DFT results

Ge1 N4 Sc2 Zn1 [No. 121], on the lattice of ZnGa2GeN4 / DFT-HSE06 / theoretical band gap Eg: 3.99 eV
In2 Ir2 Pd1 Zn1 Zr3 [No. 38] / DFT (LDA) / density of electronic states g(E) within roughly 0.2 eV on either side of the Fermi level: 0.568 states/eV per atom
La1 Si4 Y3 [No. 8], Cm order with 39% unlike pairs / DFT-HSE06 (remark: doubtful: it includes the strain energy of another functional's geometry) / E_rel (reference: Amm2 ordering, 39% unlike pairs): -11.99 meV atom⁻¹
CuBiW2O8 [P1] / evGW0@PBEsol / theoretical band gap Eg: 2.53 eV; vs experiment: band gap 1.8 eV (powder, UV-visible absorption)
Rb4RuO4 [C2/m], on the lattice of Cs4RuO4 / DFT-r2SCAN / total magnetic moment per atom: 0.22 μB per atom
C28H22O2S4 [P21/c] / RS-DDH / theoretical smallest valence-to-conduction band gap at the same k-point: 2.198 eV
Fe6 Si1 [No. 166], spins ferromagnetic / DFT (LDA) / total magnetic moment per atom: 1.78 μB per atom
Cl2 Hg1 N1 O3 Tl1 [No. 194] / HSE06+BSE / binding energy E_bind of the lowest momentum-direct exciton: 2.889 eV / lowest dipole-allowed exciton energy: 3.716 eV
lanthanum antimonide [No. 194] / DFT-r2SCAN / theoretical band gap Eg: 0.00 eV; vs experiment: LaSb (NaCl type, Fm-3m): band gap 0 eV (a metal, no gap)
As1 In6 P4 Sb1 [No. 156], at 1.5 GPa / DFT-PBEsol / volume: 26.5 Å^3/atom
ordered Cs0.5Rb0.5CdBi [No. 99] / mBEEF / density of electronic states g(E) within roughly 0.2 eV on either side of the Fermi level: 0.106 states/eV per atom
ordered Si0.5Sn0.5 [No. 186] / B3LYP / theoretical band gap Eg: 1.34 eV
Ca1 Cs1 Fe1 H6 Rb1 [No. 156] / DFT-HSE06 / electron effective mass m*: 0.57 m0
Ni3N [P6322], -2% uniaxial strain along [11-20] / DFT-r2SCAN / density of electronic states g(E) within roughly 0.2 eV on either side of the Fermi level: 0.563 states/eV per atom / ΔE vs. the undeformed cell: 2.446 meV atom⁻¹ / uniaxial normal stress (compression negative): -3.965 GPa
Co1 Fe4 Ni2 [No. 42], +2% biaxial strain in the (001) plane / DFT-PBEsol / longest Co bond length in the first coordination shell: 2.468 Å / strain perpendicular to the (001) plane: -1.574 %
Rh6 Sb1 Ta1 [No. 123], -3.6% uniaxial strain along [110] / DFT-PBEsol / volume: 14.3 Å^3/atom
Al2 Ge1 Mg1 N4 [No. 121] / DFT-PBEsol / single-crystal elastic constant C33: 235.5 GPa / single-crystal elastic constant C44: 153.2 GPa / Hill-averaged Poisson ratio: 0.273 / longitudinal wave velocity of the polycrystalline aggregate: 9.008 km s⁻¹ / speed of sound (shear waves, polycrystal): 5.037 km s⁻¹ / Debye temperature from elastic constants: 746.8 K
Ba3 Fe1 O9 Sn2 [No. 164], +1.6% uniaxial strain along [11-20] / DFT-HSE06 / theoretical band gap Eg: 0.00 eV
La1 Pb2 Pt1 Si1 [No. 107], -1.2% uniaxial strain along [110] / optB88-vdW / density of electronic states g(E) within roughly 0.2 eV on either side of the Fermi level: 0.428 states/eV per atom / ΔE vs. the undeformed cell: 0.663 meV atom⁻¹ / uniaxial normal stress (compression negative): -0.673 GPa
CdAlBSnO6 [R3] / DFT-PBEsol / volume: 11.3 Å^3/atom
Bi1 Hf1 K1 O6 Ti1 [No. 216] / MACE-MPA-0 (machine-learned potential) (remark: without LO-TO splitting) / highest optical phonon frequency at Γ: 821 1/cm
PdPbS4 [P2/m] / rev-vdW-DF2 / volume: 19.6 Å^3/atom
S3 Se2 Sn3 Te1 [No. 156], +0.8% biaxial strain in the (0001) plane / rev-vdW-DF2 / volume: 25.7 Å^3/atom
AuSn2Bi [R-3m] / TM (remark: doubtful: it relaxed to a cell whose proportions differ from the given one's by over 8%) / volume: 25.6 Å^3/atom
FeCoIn [P3m1] / DFT-r2SCAN (remark: doubtful: it includes the strain energy of another functional's geometry) / ΔEf: 0.17 eV per atom
CO2 [R-3m], at 0.5 GPa / DD-PBE0 (remark: doubtful: the result may have an error that comes from the set-up or the analysis) / median of the optical transition energies: 16.52 eV
Zr2In [Cmcm] / DFT-r2SCAN / lowest Γ-point phonon frequency excluding acoustic modes (imaginary reported as negative): 56.63 1/cm
L12-ordered Au3Cu / EAM (force field) / B0: 205 GPa
B2 PdAl / DFT-r2SCAN / volume: 14.2 Å^3/atom
FeCo3 [P-6m2] / rVV10 / theoretical band gap Eg: 0.00 eV
YInAl2O6 [Cm] / DFT-HSE06 / theoretical band gap Eg: 4.37 eV
nitrogen dioxide [No. 2], at 1.5 GPa / HSE06+D3 / theoretical smallest valence-to-conduction band gap at the same k-point: 4.145 eV